When MnNb₂O₆ (Pbcn) is calculated with PBE+U, the volume is 12 Å³ per atom. In experiments on it, the volume is 11.73 Å³/atom (diffraction).

When TlTaS₃ (Pnma) is calculated with HSE06+D3, the calculated least direct gap is 0.74 eV. Experimentally, it has an optical gap of 0.78 eV (at an unstated temperature).

When hexagonal TiB₂ is calculated with PET-OMAD, Reuss's bound at 300 K, on a structure that the potential relaxed and DFT didn't, the bulk modulus is 232 GPa. As measured, it has a bulk modulus of 247.5 GPa.

When anti-ReO3 Cu₃N is calculated with RPBE, the formation energy is 0.3 eV per atom. As measured, it has a formation enthalpy of 17.8 kcal/mol, or 0.193 eV/atom (298 K).

We ran HSE06 hybrid DFT on Nb₃Se₅Cl₇ (P2₁/m) (remark: it relaxed far from the starting structure) and found that its lattice constant a is 8.932 Å, its lattice constant b is 12.571 Å, its lattice constant c is 8.622 Å and its cell angle β is 106.35 degrees.

When EuPd₂Si₂ (I4/mmm) is calculated with rVV10 (remark: in its own antiferromagnetic order), the net magnetic moment is 0.0 μB per atom.

When roquesite (CuInS₂) (r2SCAN-optimized structure) is calculated with DD-RSH-CAM with spin-orbit coupling, the calculated least direct gap is 1.63 eV. Experimentally, CuInS2 (I-42d) has a band gap of 1.53 eV (bulk).

When tetragonal ZrAl₃ is calculated with rVV10, the lattice constant a is 4.019 Å and the lattice constant c is 17.338 Å. Experimentally, it has a = 4.014, c = 17.32 Å (tetragonal).

When jalpaite (Ag₃CuS₂) is calculated with DFT (PBE), the volume is 19 Å³ per atom. Experiment gives it a volume of 18.41 Å³/atom (diffraction).

When rock-salt CsF is calculated with PBEsol, at 300 K with vibrations, on the crystal relaxed again in that, the volume is 27 Å³ per atom. In the lab, it shows a volume of 27.11 Å³/atom (diffraction).

When brownmillerite Ca₂Fe₂O₅ is calculated with HSE06 hybrid DFT, the bulk modulus is 137 GPa.

When L12 ZrRh₃ is calculated with optB86b-vdW, the volume is 15 Å³ per atom. When it is measured, the volume is 15.06 Å³/atom (diffraction).

When double perovskite Ca₃WO₆ is calculated with PBE0, the calculated band gap is 5.5 eV. Experimentally, it has a band gap of 3.6 eV (powder, diffuse reflectance).

When LaB₄ (P4/mbm) is calculated with rev-vdW-DF2, the lattice constant a is 7.295 Å and the lattice constant c is 4.172 Å. As measured, it has a = 7.324, c = 4.181 Å (diffraction).

When paraelectric SbSI (Pnma) is calculated with DFT (PBE), the electronic permittivity is 8.22. In experiments on SbSI (phase not stated), the electronic permittivity is 10 (along c, 295 K).

We ran r2SCAN meta-GGA on rhombohedral CsGeBr₃ (R3m) and found that its lattice constant a is 7.941 Å. As measured, it has a = 7.899, c = 9.998 Å (powder X-ray diffraction).

We ran B3LYP on orthorhombic Sb₂Se₃ (Pnma) and found that its lattice constant a is 14.204 Å, its lattice constant b is 4.051 Å and its lattice constant c is 12.209 Å. In experiments on Sb2Se3 (Pnma), a = 11.775, b = 3.975, c = 11.626 Å (orthorhombic, 300 K, Pnma setting, powder XRD, on the paper's own axes).

We ran B3LYP on rock-salt CaO (Fm-3m) and found that its calculated least direct gap is 6.08 eV. Measurements on it find a smallest direct gap of 6.88 eV (NaCl type, single crystal, 2 K, direct gap at X point).

When natrotantite (Na₂Ta₄O₁₁) is calculated with HSE06 hybrid DFT, the formation energy is -2.8 eV per atom.

When Li2CdGeS4 (Pmn21) (on the r2SCAN structure) is calculated with G0W0 from r2SCAN, plus r2SCAN's shift by spin-orbit coupling, the calculated least direct gap is 4.08 eV. Measurements on it find a band gap of 3.05 eV (powder, diffuse reflectance).

We ran r2SCAN+rVV10 on rock-salt SmS (explicit 4f valence electrons) and found that its bulk modulus is 60 GPa. In experiments on it, the bulk modulus is 47 GPa (cubic).

When 1T-SnS₂ is calculated with DFT (PBE), the lattice constant a is 3.702 Å and the lattice constant c is 6.976 Å. Experimentally, SnS2 (P-3m1) has a = 3.652, c = 5.902 Å (single crystal, vapor transport, 5% excess sulfur, X-ray diffraction).

We ran HSEsol on Ni3(BO3)2 (Pnnm) and found that its static dielectric constant is 7.

When erbium aluminum garnet (Er₃Al₅O₁₂) is calculated with r2SCANh (remark: 4f levels left out), the calculated least direct gap is 6.22 eV.

We ran PET-MAD, harmonic, on a structure that the potential relaxed and DFT didn't on α-Ge (remark: the same as without the splitting, since it has no polar mode) and found that its highest phonon at Γ with LO-TO splitting is 286 cm⁻¹. Experiment gives it a zone-centre LO phonon of 301 cm⁻¹ (diamond, 298 K).

We ran r2SCAN meta-GGA on antifluorite Mg₂Ge (Fm-3m) and found that its calculated least direct gap is 1.71 eV. As measured, it has a smallest direct gap of 1.6 eV (fluorite, Γ15 to Γ1 transition, from optical spectra).

When Ba4Ge3S9Cl2 (P63) is calculated with vdW-DF2, the volume is 31 Å³ per atom. When it is measured, the volume is 27.96 Å³/atom (293 K, diffraction).

When HfRh (Pm-3m) is calculated with r2SCAN+D3, the net magnetic moment is 0.0 μB per atom.

We ran r2SCAN0 on Sr₅Nb₄O₁₅ (P-3c1) and found that its lattice constant a is 5.637 Å and its lattice constant c is 22.850 Å. As measured, it has a = 5.666, c = 22.968 Å (293 K, diffraction).

We ran HSEsol on CdCl₂ (R-3m) and found that its calculated band gap is 5.1 eV. In experiments on it, the band gap is 6.4 eV (single crystal, near-normal-incidence reflectance).

We ran BEEF-vdW on SrFe₂As₂ (I4/mmm) and found that its spin moment of Fe is 2.33 μB. Experiment gives it an ordered moment of 0.94 μB (for Fe).

We ran PBE+D3 on Ru2TiGe (Fm-3m) and found that its lattice constant a is 6.018 Å. In experiments on it, a = 6.034 Å (polycrystal, 300 K, powder X-ray diffraction).